PBE gives Ge3Si11 (Imm2) (at 1.5 GPa) an average volume per atom of 20.7 Å^3/atom. In experiments on EuTe (Fm-3m), the ordered moment is 6.94 μB (NaCl type, for Eu, extrapolated to 0 K). revPBE+U predicts that EuTe (Fm-3m) has a maximum atom-resolved spin moment of 6.866 Bohr magnetons. rSCAN predicts that Ga2CS (P3m1) (remark: doubtful: the cell isn't fully relaxed) has an average volume per atom of 16.0 Å^3/atom. GFN1-xTB (tight binding) gives CuPt-ordered Ga2PAs (R3m) (+1.6% uniaxial strain parallel to [0001]) an energy difference ΔE with respect to the unstrained lattice of 1.942 meV/atom and a σ_uniaxial (tensile > 0) of 1.676 GPa. r2SCAN+D3(BJ) predicts that Ga3AlAs4 (Cm) (remark: doubtful: it includes the strain energy of another functional's geometry) has a ΔHf of -0.47 eV/atom. PBEsol predicts that Ba2NbZrO6 (P4/mmm) (-4.5% biaxial strain in the (100) plane, other dimensions held) has a calculated VBM–CBM gap of 0.00 eV. WC predicts that δ2-MoN (+3% uniaxial strain parallel to [11-20]) has a near-Fermi-level density of states (DOS, window half-width ≈ 0.2 eV) of 0.475 states/eV per atom and an average vF of 6.785 10⁵ m/s. PBEsol gives GeSi2O6 (C2) (+1% uniaxial strain parallel to [001]) an average electron effective mass of 0.52 mₑ. As measured, PtGe2 (Pnnm) has a = 5.779, b = 6.197, c = 2.914 Å (diffraction, on the paper's own axes). r²SCAN gives PtGe2 (Pnnm) a lattice constant a of 5.763 angstrom, a unit-cell parameter b of 6.214 angstrom, a length of lattice vector c of 2.972 angstrom, a ρ of 10.62 g/cc, a mean nearest-neighbor separation of 2.506 angstrom and a shortest center-to-vertex distance in the Ge coordination polyhedron of 2.500 angstrom. PBEsol gives Hf2ZrNbSi4 (Pmm2) an average volume per atom of 16.9 Å^3/atom. PBE predicts that Zn3Ga2O6 (R3m) (+3% shear strain between [11-20] and [1-100]) has an orientationally averaged effective hole mass (harmonic average) of 0.944 mₑ, an energy difference ΔE with respect to the unstrained lattice of 1.269 meV/atom and a shear stress τ of 1.159 GPa. PBE+D3(BJ) gives Ta2WMoS8 (Pmm2) (+1.6% uniaxial strain parallel to [100]) a distance from Ta to its farthest first-shell neighbor of 2.460 angstrom and a mean lateral strain ε_lat of -0.271 %. HSE06@PBE gives a 2D slab of SnBiSbTe4 (biaxial strain ε∥ = +3%) a calculated minimum vertical band gap of 1.042 eV. B3LYP predicts that La2YLuO6 (P3m1) (-2.25% biaxial strain in (0001), no Poisson relaxation) has a calculated minimum vertical band gap of 6.284 eV. PBEsol predicts that NiRu (P4/mmm) has a near-Fermi-level density of states (DOS, window half-width ≈ 0.2 eV) of 1.322 states/eV per atom and an average vF of 3.853 10⁵ m/s. PBEsol predicts that vacancy-ordered double perovskite Cs2TeCl6 (Fm-3m) (+2% biaxial strain in the (001) plane) has an energy difference ΔE with respect to the unstrained lattice of 1.031 meV/atom and an average in-plane normal stress (+ tensile, − compressive) of 0.318 GPa. PET-MAD-S 1.6+D3(BJ) (machine-learned potential) predicts that TiO2 (P3121) (-0.5% uniaxial strain parallel to [11-20]) has an energy difference ΔE with respect to the unstrained lattice of 0.076 meV/atom and a σ_uniaxial (tensile > 0) of -0.235 GPa. PBEsol gives CrFePtPd (Pmm2) (applied [001]–[010] shear of +3.38%) a magnetic moment of 0.00 Bohr magnetons per atom. In the lab, Bi (R-3m) shows a density of 9.78 g/cm³. PBEsol gives Bi (P4/nmm) a ρ of 10.41 g/cc, a mean nearest-neighbor separation of 3.227 angstrom, a lattice constant a of 4.545 angstrom, a length of lattice vector c of 3.228 angstrom and a minimum distance from Bi to any other atom of 3.227 angstrom. optB88-vdW+U gives Be2Zn2SeSTe2 (P3m1) a calculated VBM–CBM gap of 1.11 eV. WC gives PtPdCo2 (Pmmm) a magnetic moment of 1.13 Bohr magnetons per atom. r²SCAN predicts that NbWO5 (I4mm) (at 6 GPa) has a near-Fermi-level density of states (DOS, window half-width ≈ 0.2 eV) of 0.258 states/eV per atom. As measured, WMoS2Se2 (alloy, P63/mmc) has an optical gap of 1.74 eV (nanostructure, UV-Vis absorbance). GFN1-xTB (tight binding) gives WMoS2Se2 (P3m1) (remark: doubtful: it relaxed to a cell whose proportions differ from the given one's by over 8%) a calculated VBM–CBM gap of 1.07 eV. PBEsol gives Co3Ge2Se2 (R-3m) (+1.2% uniaxial strain along [0001]) a near-Fermi-level density of states (DOS, window half-width ≈ 0.2 eV) of 0.667 states/eV per atom, an energy difference ΔE with respect to the unstrained lattice of 1.083 meV/atom and a σ_uniaxial (tensile > 0) of 1.967 GPa. Stillinger-Weber (force field) predicts that Zn8S3Se3Te2 (P3m1) has a bulk modulus of 90 GPa. PBEsol gives Ti3C2Si (P63/mmc) (+2.4% biaxial strain in (0001), no Poisson relaxation) a mean nearest-neighbor separation of 2.222 angstrom, a shortest center-to-vertex distance in the Ti coordination polyhedron of 2.102 angstrom and a distance from Ti to its farthest first-shell neighbor of 2.202 angstrom. PBEsol gives Sr2SnTiO6 (P4/mmm) an average volume per atom of 12.6 Å^3/atom. PBE+D3(BJ) gives Ga2TeSe (P3m1) (under biaxial strain of -0.8% in the (0001) plane) an average volume per atom of 26.8 Å^3/atom. Measurements on ZrTiO4 (zirconium titanate, Zr/Ti disordered, Pbcn) find a highest zone-centre phonon of 790 cm⁻¹ (powder, Raman spectroscopy). PBE gives ZrTiO4 (Cmmm) (remark: without LO-TO splitting) a highest phonon wavenumber at q = 0 (without LO–TO splitting) of 761 cm^-1. r²SCAN gives Pd2Ni2SiGe3 (Pm) a near-Fermi-level density of states (DOS, window half-width ≈ 0.2 eV) of 0.284 states/eV per atom. MACE-MPA-0 (machine-learned potential) predicts that TiWO5 (Pmn21) has a lowest zone-center optical phonon frequency (negative if imaginary) of 35.96 cm^-1. PBEsol predicts that Li2TaNbO6 (C2) (-1% uniaxial strain along [001]) has an average volume per atom of 11.8 Å^3/atom.